At the r²SCAN level, TiScN2 (P4/nmm) shows a minimum ħω_p over polarizations of 1.91 eV, a solar absorptance of a flat surface of 47 %, a light transmittance τ_v of a layer of thickness 200 nm under daylight illumination of 1 % and an intermediate-to-maximum principal plasma frequency ratio of 1.
According to r²SCAN, BeYbSi (P6_3/mmc) has a magnetization M of 0.01 μB per atom.
According to r2SCAN+rVV10 with independent particles and HSE06's gap, CsIO3 (R3m) (gap: HSE06, wavelength: 589, thickness: 500) has a difference in optical absorption threshold between polarizations of 0.33 eV, an absorption coefficient at 589 nm of 0.00 per μm, a theoretical maximum solar cell efficiency for a film 500 nm thick of 0.0 %, an ion-clamped dielectric constant within the independent-particle approximation (IPA) of 3.59 and a V-number of 25.5.
According to r²SCAN, FeLi4O5 (I4/m) has a volume of 8.2 A^3/atom.
At the isotropic Eliashberg theory in r2SCAN level, Li3B2 (R-3m) shows a superconducting transition temperature from isotropic Eliashberg theory of 1.2 K.
At the HSE level, KBrO3 (R3m) shows a theoretical min. direct gap of 5.20 eV.
According to r2SCAN, of the electrons alone, beta-GaO2H (Pmn2_1) has a real part of the refractive index of 1.909 and an optical anisotropy Δn of 0.014. Experiment gives GaO2H (orthorhombic, Pnma) a refractive index of 1.84 (single value).
According to r²SCAN, Be2CuBTe4 (I-4) has a density ρ of 5.63 g cm⁻³, a decomposition energy (negative if stable) of 105 meV/atom and an energy of cohesion of 3.49 eV/atom.
According to an independent-particle absorption spectrum (r2SCAN, shifted to HSE06's gap), InGaTe2 (R3m) has an ion-clamped dielectric constant within the independent-particle approximation (IPA) of 10.53, a difference in optical absorption threshold between polarizations of 0.90 eV and a theoretical absorption onset relative to the band gap of 0.38 eV.
According to HSE, BiPbHg2Sr2 (P3m1) has a density ρ of 8.45 g cm⁻³.
According to r²SCAN, LaAuO3 (Pnma) has a magnetization M of 0.00 μB per atom.
According to r²SCAN, LaLu5Ru2Rh2 (P4/mmm) has a density ρ of 11.05 g cm⁻³, a decomposition energy (negative if stable) of 24 meV/atom, an energy of cohesion of 5.54 eV/atom and a DOS(E_F) of 0.60 per eV per atom.
According to r²SCAN, Bi4SiTe5 (I4/m) has a width of the hyperbolic energy window of 0.00 eV, a C* of 2, a perceptual lightness L* of 90, a redness (a*) of 1, a CIE 1976 colour parameter b* of -1 and a minimum ħω_p over polarizations of 7.36 eV.
At the r²SCAN level, TbMgNi2 (Fm-3m) shows an E_form of -0.21 eV/atom.
According to r²SCAN, Ti3SiN2 (P-3m1) has a theoretical energy band gap of 0.00 eV.
According to GGA-PBEsol, TiMoBe4 (F-43m) has a magnetization M of 0.00 μB per atom.
According to HSE06+D3, InN2H6F3 (C2/m) has an E_form of -1.23 eV/atom.
At the r2SCAN+rVV10 level, Au2HgI4 (C222) shows a density ρ of 7.33 g cm⁻³, a decomposition energy (negative if stable) of 8 meV/atom and an energy of cohesion of 2.18 eV/atom.
According to r2SCAN+rVV10, NH3 (P6_3/mmc) has a magnetization M of 0.00 μB per atom.
At the r²SCAN level, zinc-blende BP shows a density ρ of 2.97 g cm⁻³, a decomposition energy (negative if stable) of -294 meV/atom and an energy of cohesion of 5.27 eV/atom. When it is measured, the density is 2.9 g/cm³ (cubic, 298 K) and the cohesive energy is 5.14 eV per atom (with the zero-point energy taken out).
According to r²SCAN, AlLu2Li (Fm-3m) has a r2SCAN electron-phonon resistivity at 300 K in the lowest-resistivity direction of 39.03 micro-ohm cm, a resistivity anisotropy ρ_max/ρ_min (r2SCAN) of 1, a ρ_ph(77 K) from Ziman's resistivity formula of 6.27 micro-ohm cm, a temperature coefficient of the phonon-limited resistivity at 300 K in r2SCAN of 0.37 % per K, a Drude mean free time of electrons at 300 K from the r2SCAN functional of 22.8 fs and an unscreened plasma frequency ω_p from the r²SCAN functional of 2.34 eV.
According to r2SCAN+rVV10, PbBr2 (C2/m) has a magnetization M of 0.00 μB per atom.
According to r²SCAN, Au2LaK2Se2 (R-3m) has a volume of 30.9 A^3/atom.
According to phonons alone in r2SCAN, at 300 K, Ho2Ni2BeB6 (Cmmm) has a r2SCAN electron mean free path at 300 K of 8.2 nm.